DFT results

Within DFT-LDA, Al2ZnSiO6 (P-3m1) (at 4.5 GPa) is found to have a calculated energy gap of 0.75 eV.
In experiments on NaAsS2 (P21/c) at ambient pressure, the band gap is 2.23 eV. Within PBE+D3, NaAsS2 (R-3m) (at 4.5 GPa) is found to have a calculated energy gap of 1.18 eV.
Pd2TeSe (P-6m2) was studied in DFT (PBEsol), where its volume equals 23.3 Å^3/atom.
Within PET-OMat-S (machine-learned potential), Re2Na2AsP (P4mm) is found to have an elastic constant C44 of 27.29 GPa.
Within HSE06@PBE, ZrHf3O8 (Amm2) (+1.6% uniaxial strain along [100]) is found to have a calculated Eg^dir of 6.401 eV.
Within rVV10, a sheet of TaSbBr (remark: doubtful) is found to have a work function φ of 3.36 eV.
Within DFT (PBE), NiPtCoRu (Pmmm) (remark: doubtful) is found to have a volume of 13.0 Å^3/atom.
As measured, VN (Fm-3m) has a volume of 8.82 Å³/atom (293 K, diffraction). rock-salt VN (Fm-3m) was studied in DFT (PBEsol), where its volume equals 8.5 Å^3/atom.
IrTiO3 (R3c) was studied in SevenNet-l3i5 (machine-learned potential), where its volume equals 10.8 Å^3/atom.
CoLuC2 (Amm2) was studied in DFT (PBE), where its DOS near EF (about ±0.2 eV) equals 0.397 states/eV per atom, its mean Fermi velocity ⟨vF⟩ equals 2.481 10⁵ m/s, its orientationally averaged unscreened plasma frequency equals 2.630 eV and its bulk resistivity × MFP, directional mean equals 20.02 10⁻¹⁶ Ω m².
Within rigid-ion Morse (force field), GeSi2O6 (C2) is found to have a volume of 13.7 Å^3/atom.
MoMn3O8 (P2/m) (+2% biaxial strain in the (001) plane) was studied in DFT (PBE) (remark: doubtful), where its DOS near EF (about ±0.4 eV) equals 0.377 states/eV per atom and its spin polarization P close to the Fermi level equals 1.00 %.